Computed values

Formula & Symmetry & Case & Method & Remark & Atomic volume [Å^3/atom] & expt. \\
\hline
Y$_{2}$Sc$_{2}$Se$_{3}$S & Pm & - & HSE06 & - & 21.3 & - \\
Sr$_{5}$ZnO$_{6}$ & C2/m & - & rigid-ion Morse (force field) & - & 15.8 & - \\
LiHfPdIn & F$\bar{4}$3m & - & BLYP+SOC & - & 18.0 & - \\
Mg$_{2}$C$_{3}$ & C2/m & - & LDA & - & 10.4 & - \\
Mg$_{2}$PbSe$_{3}$ & C2/m & - & revTPSS & - & 23.3 & - \\
TiMo$_{3}$S$_{4}$Te$_{4}$ & P3m1 & ε_[11$\bar{2}$0] = +1%, uniaxial & HSE06+D3(BJ) & - & 20.1 & - \\
CoPdGe2Si2 & R-3m & - & PET-OMat-S (machine-learned potential) & - & 15.6 & - \\
ordered In$_{0.25}$Al$_{0.75}$As & P$\bar{4}$3m & ε_[001] = +1.6%, uniaxial & PET-MAD-S 1.6 (machine-learned potential) & - & 24.3 & - \\
Sn3GeSi6 & R3m & - & PBEsol & - & 24.3 & - \\
Na$_{2}$LaBiTeS$_{3}$ & Pm & ε_[001] = -0.5%, uniaxial & LDA & - & 25.4 & - \\
Ga$_{7}$N$_{2}$P$_{2}$As$_{3}$ & R3m & under biaxial strain of +1.5% in the (0001) plane & PET-OMat-S (machine-learned potential) & - & 19.8 & - \\
L11 PtCu & R-3m & at 6 GPa & r²SCAN & - & 13.3 & - \\
Ni$_{2}$CuAl & I4/mmm & under biaxial strain of -0.5% in the (001) plane & LDA & - & 10.8 & - \\
Ta$_{5}$Si & R$\bar{3}$m & - & SevenNet-0 (machine-learned potential) & - & 17.5 & - \\
Ti$_{8}$CuAgZn$_{2}$ & I4/mmm & - & PBEsol & - & 15.7 & - \\
CrTiSi$_{3}$C$_{5}$ & P3m1 & under biaxial strain of +0.5% in the (0001) plane & r²SCAN & - & 11.2 & - \\
SrLa$_{2}$ZrO$_{6}$ & R$\bar{3}$ & - & PBEsol & - & 15.8 & - \\
NaLa$_{2}$InTe$_{4}$ & P2/m & - & PBEsol & - & 34.6 & - \\
Ga$_{2}$SbS$_{4}$ & I4/m & under biaxial strain of +2.4% in the (001) plane & PBEsol & - & 23.4 & - \\
In3YSb2Te6 & Cm & - & PET-OMAD-S (machine-learned potential) & - & 32.2 & - \\
Cd$_{4}$Hg$_{2}$Se$_{2}$TeS$_{3}$ & C2 & - & HSE06 & - & 28.3 & - \\
YTiP$_{2}$ & R$\bar{3}$m & - & LDA & - & 17.7 & - \\
Cu$_{2}$HgGeS$_{2}$Te$_{2}$ & Fmm2 & under biaxial strain of +0.8% in the (010) plane & r2SCAN+SOC & - & 24.4 & - \\
Bi$_{4}$S$_{3}$ & R$\bar{3}$m & - & rVV10 & - & 29.5 & - \\
Cu$_{3}$Ni$_{3}$Sn$_{2}$ & Fmmm & - & HISS+SOC & doubtful: it relaxed to a cell whose proportions differ from the given one's by over 8% & 13.2 & - \\
MgZr$_{2}$Al & P4/mmm & - & r²SCAN & - & 20.9 & - \\
SiGe7 & I-42m & - & PBEsol & - & 22.4 & - \\
MgCu$_{2}$SiSe$_{4}$ & Pmn2$_{1}$ & - & LDA & - & 21.3 & volume = 21.98 Å³/atom (293 K, diffraction) \\
Zr$_{2}$Pd$_{4}$ZnAl & P$\bar{3}$m1 & - & r2SCAN+rVV10 & - & 16.8 & - \\
TiClBr3 & Cc & - & HSE06+D3(BJ) & - & 27.5 & - \\
ScGa$_{2}$ & P6/mmm & - & r²SCAN & - & 17.6 & ScGa2 (Imma): volume = 18.06 Å³/atom (diffraction) \\
Sr$_{2}$ZnSeO$_{6}$ & Fm$\bar{3}$m & - & MACE-MPA-0+D3(BJ) (machine-learned potential) & - & 11.9 & - \\